Computed values

OFR2 predicts that a (10-11)-oriented surface of Co3Hf2Sc2 in R-3m (d_slab = 11.2 Å) (remark: doubtful: it includes the strain energy of another functional's geometry) has a surface formation energy of 1.85 J m⁻².
r2SCAN+SOC predicts that the Ca_{In} defect (10-fold site) in tetragonal indium monotelluride (1-in-16 replacement) (remark: doubtful: the cell's symmetry or starting geometry may have kept it from a lower structure) has a ΔE_sub of -2.25 eV.
PBEsol gives a (100)-oriented surface of In3Pd2 in P4/mbm (d_slab = 7.3 Å) a work function of 4.49 eV.
HSE06 predicts that a (111)-oriented surface of PdRb2F6 in Fm-3m (d_slab = 4.9 Å) has a calculated Eg (direct) of 4.855 eV.
MACE-MPA-0+D3(BJ) (machine-learned potential) gives a (110)-oriented surface of SnZnBa2 in Fm-3m (d_slab = 5.8 Å) a surface formation energy of 0.50 J m⁻².
HSE06 gives Cd substituting for Ta in alpha-Ta2C in P-3m1 (1 in 18) a ΔE_sub of 4.13 eV.
PBEsol gives the Sc_{Sn}^0 defect (site 2 of 2) in Sn4CoSc in Fmmm (24-atom supercell, referenced to the pure elements) a formation energy of -0.61 eV.
MS-PBEl gives anticotunnite magnesium silicide a DOS near EF (about ±0.4 eV) of 0.180 states/eV per atom.
PBEsol predicts that the Sb_{Sn} defect in SnCu2Au2 in P4/mbm (1-in-6 replacement) has a ΔE_sub of 0.41 eV.
LDA predicts that a (11-20)-oriented surface of chromium aluminum carbide in R-3m (d_slab = 7.0 Å) (remark: doubtful: it includes the strain energy of another functional's geometry) has a surface formation energy of 3.26 J m⁻².
HSE06 gives Se substituting for As in Cu3AsS4 in Pmn21 (1 in 4) (remark: doubtful) a calculated largest eigenvalue gap in the neighborhood of the Fermi level of 0.919 eV. Experimentally, undoped Cu3AsS4 (Pmn21) has a band gap of 1.24 eV.
HSE06 predicts that the Cu_{i}^0 defect in AuCuBa2O4 in P4/mmm (32-atom supercell) (remark: doubtful) has a M_tot per cell of 3.018 μB.
HSE06 predicts that the S_{i}^0 defect in ordered Cd0.8Zn0.2S0.2Se0.8 in R3m (30-atom supercell, referenced to the pure elements) (remark: doubtful: it includes the strain energy of another functional's geometry) has a formation energy of 1.69 eV.
RS-DDH gives the C_{N} defect (site 2 of 5) in aluminum nitride in R3m (1-in-35 replacement) a calculated largest eigenvalue gap in the neighborhood of the Fermi level of 2.945 eV, a calculated ε(lowest unoccupied) − ε(highest occupied) of 2.247 eV, a M_tot per cell of 1 μB and a highest spin moment of any atom of 0.436 μB. Experimentally, undoped AlN (hexagonal) has a band gap of 6.2 eV (300 K, direct).
PBEsol predicts that Pd2PtCu2 in Pm has a ρ of 13.15 g/cm³, a ⟨dNN⟩ of 2.573 angstrom, a lattice parameter a of 4.664 angstrom, a b lattice parameter of 2.692 angstrom, a c-axis length of 10.88 angstrom and a conventional unit-cell parameter β of 98.39 degrees.
PBEsol gives the Vac_{La}^0 defect in Rh2LaP2 in P3221 (30-atom supercell, referenced to the pure elements) a formation energy of 3.77 eV.